Computed values

According to PET-OMat-S (machine-learned potential), B2NP (space group R3m) has a V/N of 8.8 A^3/atom.

At the PBE level, LuB3O6 (space group C2, No. 5) shows a formation enthalpy of -2.71 eV atom⁻¹.

At the PBE level, Ti2Cr2AlN3 (space group P63mc, No. 186) shows a V/N of 10.9 A^3/atom.

According to rev-vdW-DF2, Sn4C3Ge (space group P3m1, No. 156) has an electronic density of states near the Fermi level (within about 0.2 eV) of 0.224 states/eV per atom.

According to r2SCAN, HfZrO4 (space group R-3m, No. 166) (under 6 GPa) has a cell parameter a of 3.555 Å, a unit-cell edge length c of 17.41 Å, a density ρ of 8.726 g/cm3, an average nearest-neighbour interatomic distance of 2.168 Å, a shortest center-to-vertex distance in the O coordination polyhedron of 2.160 Å and a distance from oxygen to the furthest atom in its first coordination sphere of 2.192 Å.

According to GFN1-xTB (tight binding), Sn6S (space group P-31c, No. 163) (ε_biax = +1% in the (0001) plane, all other strains zero) has a strain-induced change in total energy of 4.176 meV/atom and a direction-averaged in-plane stress σip (positive for tension) of 3.118 GPa.

According to HSE06@PBE, Cd5Zn3Se8 (space group Cm, No. 8) has a calculated minimum direct band gap of 1.402 eV.

According to PBEsol0, zinc-blende GaP (space group F-43m, No. 216) has a calculated minimum direct band gap of 2.973 eV. When it is measured, the smallest direct gap is 2.8 eV.

At the PBEsol level, MoAg (space group Cmmm, No. 65) (uniaxial strain ε = +2.4% along [100]) shows a cell parameter a of 3.492 Å, a length of lattice vector b of 3.948 Å, a unit-cell edge length c of 4.567 Å, a density ρ of 10.75 g/cm3, an average nearest-neighbour interatomic distance of 2.635 Å and a shortest center-to-vertex distance in the Ag coordination polyhedron of 2.635 Å.

According to SevenNet-0 (machine-learned potential), K2Al2SO3 (space group R-3m) has a formation enthalpy of -2.24 eV atom⁻¹.

According to r2SCAN, Co2NiIn (space group I4/mmm) has an electronic density of states near the Fermi level (within about 0.2 eV) of 0.730 states/eV per atom, a mean carrier speed at the Fermi energy of 3.681 10⁵ m/s, a spin polarisation near the Fermi level of -55.16 % and a maximum spin magnetic moment on a single atom of 1.860 μ_B.

According to HSE06@PBE, InGa3Se3S (space group P3m1, No. 156) ((0001) in-plane biaxial strain of +1.2%) has a calculated minimum direct band gap of 1.229 eV.

At the PBEsol+SOC level, rock-salt ZnTe (space group Fm-3m, No. 225) shows a V/N of 22.7 A^3/atom. Experiment gives ZnTe (F-43m) a volume of 28.22 Å³/atom (diffraction).

At the PET-OMAD-S (machine-learned potential) level, Sr3Ca3Au2Hg2 (space group Amm2, No. 38) shows a B0 of 32 GPa.

At the PBEsol level, GaAlN2 (space group R-3m, No. 166) shows a lowest q = 0 optical phonon frequency ν_opt (minus sign if imaginary) of 194.6 cm-1 and a ⟨ε∞⟩ of 6.321. As measured, Al0.5Ga0.5N (alloy, P63mc) has an electronic permittivity of 4.4 (film, in the basal plane, infrared ellipsometry).

At the PBEsol+SOC level, LuYOsCu (space group F-43m, No. 216) shows an electronic density of states near the Fermi level (within about 0.2 eV) of 0.542 states/eV per atom and a mean carrier speed at the Fermi energy of 5.362 10⁵ m/s.

At the LDA level, GeSiO4 (space group Cmmm, No. 65) (uniaxial strain ε = +2% along [010]) (remark: doubtful: it includes the strain energy of another functional's geometry) shows a strain-induced change in total energy of 10.49 meV/atom.

At the rSCAN level, CaIn2Si2 (space group P4mm) (+2% biaxial strain in the (001) plane) shows an electronic density of states near the Fermi level (within about 0.2 eV) of 0.189 states/eV per atom.

At the r2SCAN level, a freestanding sheet of SnSSe shows a harmonic mean of the directional hole effective masses of 0.396 m_e.

At the PET-OMat-S (machine-learned potential) level, ScVAs2 (space group R-3m) shows a formation enthalpy of -0.75 eV atom⁻¹.

According to rSCAN, TiMoN (space group I-4m2, No. 119) has an electronic density of states near the Fermi level (within about 0.2 eV) of 0.511 states/eV per atom.

According to GW (G0W0@PBEsol), MoSTe (space group R3m, No. 160) ((0001) in-plane biaxial strain of +1.2%) has a calculated energy band gap of 0.62 eV.

According to r2SCAN+rVV10, Y2HfGeO7 (space group Cm, No. 8) (under 5 GPa) has a V/N of 11.8 A^3/atom.

At the PBE level, tetragonal WO3 (space group P4/nmm, No. 129) ((110) in-plane biaxial strain of -3%) shows a calculated minimum direct band gap of 0.634 eV. In experiments on unstrained WO3 (P21/c), the smallest direct gap is 3.5 eV (direct optical gap, photoelectrochemical).

According to PBE+U, LiBi5V4O18 (space group Cm) has a formation enthalpy of -2.07 eV atom⁻¹.

At the r2SCAN level, K2SbNbO6 (space group Pmm2, No. 25) ((100) in-plane biaxial strain of -1%) shows a harmonic mean of the directional hole effective masses of 1.207 m_e.

At the PBEsol level, HfCoNiSi2 (space group I-4m2, No. 119) ((100) in-plane biaxial strain of +1.5%) shows a V/N of 13.3 A^3/atom.

According to r2SCAN+D3(BJ), RbNa3O2 (space group P6/mmm, No. 191) (remark: doubtful: it includes the strain energy of another functional's geometry) has a formation enthalpy of -1.12 eV atom⁻¹.

According to PBEsol, Cd3S2Se (space group Imm2) has a B0 of 58 GPa.

According to r2SCAN, Sc4In3N7 (space group C2/m, No. 12) (uniaxial strain ε = +2% along [010]) has a static dielectric constant κ of 46.6.

According to PBE, MnZnOTe (space group P3m1, No. 156) ((0001) in-plane biaxial strain of +1%) has an electronic density of states near the Fermi level (within about 0.2 eV) of 0.058 states/eV per atom, a spin polarisation near the Fermi level of 65.45 %, a maximum spin magnetic moment on a single atom of 4.438 μ_B, a strain-induced change in total energy of 1.005 meV/atom and a direction-averaged in-plane stress σip (positive for tension) of 0.932 GPa.

At the Stillinger-Weber (force field) level, Cd5S4Se (space group Cm, No. 8) ((010) in-plane biaxial strain of +2%) shows a strain-induced change in total energy of 8.218 meV/atom and a direction-averaged in-plane stress σip (positive for tension) of 2.495 GPa.